Calculated properties

Compound, Symmetry, Theory, Remark, Average volume per atom [Å3/atom], lab value
YbPd2Pt, "P4/mmm, No. 123", r²SCAN, doubtful, 16.9, -
LiMgPdSn, "F-43m, No. 216", GGA-PBEsol, -, 16.6, volume 16.54 Å³/atom (diffraction)
HfNiSi2, "P4/nmm, No. 129", GGA-PBEsol, -, 14.5, -
rock-salt niobium carbide, "Fm-3m, No. 225", PET-OMAD-S (machine-learned potential), -, 11.0, volume 11.16 Å³/atom (diffraction)
Pd3C, R-3c, PET-OMat-S (machine-learned potential), -, 13.4, -
rhombohedral perovskite barium cerate, -, MACE-MPA-0 (machine-learned potential), -, 17.5, volume 17.32 Å³/atom (diffraction)
CsRbNiCl5, "Imm2, No. 44", GGA-PBEsol, -, 29.9, -
CsRbHg3Sn2S8, "P1, No. 1", optB88-vdW, -, 29.9, -
TaTi5Fe2, "P-4m2, No. 115", MACE-MPA-0 (machine-learned potential), -, 15.1, -
ordered HfTe0.25Se0.75, "C2, No. 5", GGA-PBEsol, -, 19.8, -
BeZnSe2, "Pmc2_1, No. 26", r²SCAN, -, 19.8, -
Cu2HgGeS3Te, "Cm, No. 8", HSE, -, 22.2, -
SrPd, "P2_1/m, No. 11", GGA-PBEsol, doubtful: it relaxed to a cell whose proportions differ from the given one's by over 8%, 26.2, -
Sb2Te5, "C2/m, No. 12", r²SCAN+D3(BJ), -, 38.7, -
ZrTiS2Se2, "P2/m, No. 10", vdW-DF2, -, 24.9, -
Ca2ScOsO6, "P2_1/c, No. 14", GGA-PBEsol, not the ground state, 11.8, -